Calculated properties

Al3AsSb2 (Imm2, orthorhombic) was studied in PET-OMat-S (machine-learned potential), where its formation energy equals -0.24 eV/atom.
Cd4Co (I4/m, tetragonal) (under biaxial strain of +1.5% in the (001) plane) was studied in PET-OMat-S (machine-learned potential) (remark: without LO-TO splitting), where its highest zone-center phonon frequency equals 190 cm-1.
KLiIn2Se4 (I-4, tetragonal) was studied in HSE06, where its calculated band gap equals 2.34 eV.
In experiments on PbTiO3 (P4mm), the volume is 12.66 Å³/atom (90 K, diffraction). Within PET-OMAD-S (machine-learned potential), tetragonal PbTiO3 is found to have a volume of 12.6 Å³/atom.
Within PBEsol, NaAgGa2Te4 (I-4, tetragonal) (under biaxial strain of -0.75% in the (001) plane) is found to have a calculated band gap of 0.74 eV.
Within PBEsol, LaSnN (P4/nmm) is found to have a formation energy of -0.73 eV/atom.
ordered PbGe0.25Sn0.75 (Amm2, orthorhombic) (under biaxial strain of -2.4% in the (010) plane) was studied in r²SCAN, where its longest distance from Pb to its first shell of neighbours equals 2.972 Å and its strain normal to the (010) plane equals 1.920 %.
Within PBEsol, YScLu4Ta2O14 (C2/m, monoclinic) is found to have a volume of 12.4 Å³/atom.
Within HSE12s, Lu2CuAl3 (Cm, monoclinic) is found to have a volume of 19.6 Å³/atom.
Within PBEsol, HgZn4Te4S (I-4, tetragonal) is found to have a mean electron effective mass of 0.08 m_e.
MgZn4Se2Te3 (R3m) was studied in PBEsol, where its volume equals 26.6 Å³/atom.
Within r²SCAN, SrAgO2 (Cmmm) is found to have a density of states within about 0.2 eV of the Fermi level of 0.181 states/eV per atom.
W4Se3S3Te2 (P1) was studied in HSE06+D3(BJ), where its bulk modulus equals 72 GPa.
Within PET-OMAD-S (machine-learned potential), GaAlNAs (R3m, rhombohedral) is found to have a lowest optical phonon at the zone centre (negative if imaginary) of 57.47 cm⁻¹.
Rb2InLuS4 (P2/m, monoclinic) was studied in PBEsol, where its transverse speed of sound in a polycrystal equals 2.320 km/s and its elastic Debye temperature equals 262.3 K.
Ni2AgSn (Cmcm, orthorhombic) was studied in rSCAN, where its density of states within about 0.2 eV of the Fermi level equals 0.521 states/eV per atom.
Within LDA, Li3RhO4 (Cmmm, orthorhombic) (under biaxial strain of +2% in the (010) plane) is found to have a largest spin moment on one atom of 0.919 μB.
Within HSE06, Y2LaNi (P4mm) is found to have a calculated band gap of 0.00 eV.
MgZn2Cd4O7 (Imm2) was studied in PBEsol, where its volume equals 14.1 Å³/atom.
K5AgO2S (P4/mmm) (on the lattice of K5AuO2S) was studied in HSE06, where its calculated band gap equals 2.91 eV.
RuAuZn2 (P4/mmm, tetragonal) was studied in PBEsol, where its phonon-limited resistivity at 300 K equals 6.2 μΩ cm.
Hf2S3Te (P3m1) was studied in rVV10, where its density of states within about 0.2 eV of the Fermi level equals 0.255 states/eV per atom, its shear modulus (Hill average) equals 22.06 GPa, its Young's modulus (Hill average) equals 54.94 GPa, its elastic constant C11 equals 112.2 GPa, its elastic constant C12 equals 23.44 GPa and its elastic constant C13 equals 11.92 GPa.
Within r²SCAN-L, Al5P2As2Bi (R3m, rhombohedral) is found to have a volume of 23.4 Å³/atom.
La2Rh4NiPdB2 (I4/mmm) (-3% uniaxial strain along [001]) was studied in PBEsol, where its density of states within about 0.2 eV of the Fermi level equals 0.136 states/eV per atom, its energy relative to the unstrained cell equals 10.35 meV/atom and its uniaxial stress, positive in tension equals -7.533 GPa.